First-principles data

| compound | symmetry | case | method | volume [Å³/atom] | observed |
|---|---|---|---|---|---|
| HfTaNbAl₉ | Fmm2 | - | HSE | 16.2 | - |
| NbCuNi₆ | Cmmm | at 4 GPa | GGA-PBEsol | 11.1 | - |
| LiAu | P4/mmm | 3 + 3 superlattice | PET-OMAD-S (machine-learned potential) | 16.4 | - |
| γ-MoC | - | -1% biaxial strain in the (0001) plane | r2SCAN+rVV10 | 10.2 | - |
| Zn₂SnSiSbP₃ | P1 | - | PET-MAD-S 1.6 (machine-learned potential) | 22.6 | - |
| BeOsSi | I4mm | - | GGA-PBEsol | 11.2 | - |
| InFeCl6 | P-1 | - | GGA-PBEsol | 22.4 | - |
| TaAu | Cmme | at 20 GPa | WC | 16.0 | - |
| C49 HfSi2 | Cmcm | at 4 GPa | AM05 | 15.3 | HfSi2 (Cmcm) at ambient pressure: volume 16.23 Å³/atom (diffraction) |
| Ti₂Pd | P4/nmm | - | GGA-PBEsol | 15.8 | Ti2Pd (I4/mmm): volume 16.00 Å³/atom (diffraction) |
| VMoSi₂C₄ | P3m1 | - | DFT-LDA | 10.8 | - |
| MgCdHg₃S₅ | R3m | -1.5% biaxial strain in the (10-10) plane | BEEF-vdW | 26.2 | - |
| CuAl₇ | Fm-3m | - | EAM (force field) | 16.0 | - |
| ZnCd₅O₆ | P31m | - | SevenNet-0+D3(BJ) (machine-learned potential) | 15.8 | - |
| scheelite-type YVO₄ | I4₁/a | - | GGA-PBEsol | 11.6 | YVO4 (I41/amd): volume 13.28 Å³/atom (diffraction) |
| Ca₄Ta₂O₉ | P6₃/m | - | r2SCAN+D3(BJ)-ATM | 13.7 | - |
| Ag₂ZnIn | Fmmm | - | OFR2 | 17.4 | - |
| HgGa4Sb4Te | R3m | +1% uniaxial strain along [11-20] | GGA-PBEsol | 29.8 | - |
| wurtzite BeO | P6₃mc | +1% biaxial strain in the (10-10) plane | r²SCAN | 7.0 | unstrained BeO (P63mc): volume 6.90 Å³/atom (diffraction) |
| MgCd₃S₄ | R3m | -1.5% biaxial strain in the (10-10) plane | r²SCAN | 24.4 | - |
| Sn₂SeTe | P4/nmm | - | PET-OMat-S (machine-learned potential) | 30.4 | - |
| CuF₃ | P6₃22 | -1% biaxial strain in the (10-10) plane | HSE | 11.0 | - |
| Zr₄C₂SbP | P-6m2 | - | GGA-PBEsol | 16.4 | - |
| BaTiF₆ | R-3m | +2.4% uniaxial strain along [11-20] | GGA-PBEsol | 14.3 | - |
| BeZn₄S₅ | R3m | - | PET-OMAD-S (machine-learned potential) | 18.2 | - |
| Cs₄SiCN₄ | C2/m | - | GGA-PBEsol | 25.5 | - |
| MoTa₂W₃ | P4/mmm | - | GGA-PBEsol | 16.2 | - |
| Ag₃PS₄ | P-43m | - | GGA-PBEsol | 20.9 | Ag3PS4 (Pmn21): volume 21.32 Å³/atom (diffraction) |
| RuRh2Pt | I-4m2 | - | GGA-PBEsol | 13.8 | - |
| LaNiGe | P4/nmm | - | vdW-DF3-opt1 | 20.2 | - |
| Ca₂HfZrP₄ | P2/m | - | rev-vdW-DF2 | 20.9 | - |
| Cs₃KAg₂Sb₂ | Pm | - | GGA-PBEsol | 38.5 | - |